Simulation summary

Within r2SCAN+rVV10, orthorhombic CuSiO3 in No. 51 is found to have a volume of 11 Å³ per atom. In experiments on CuSiO3 (R-3), the volume is 15.50 Å³/atom (diffraction).

Tl2HgTe4 in I-42d (no spin) was studied in r2SCAN+rVV10, where its volume equals 35 Å³ per atom.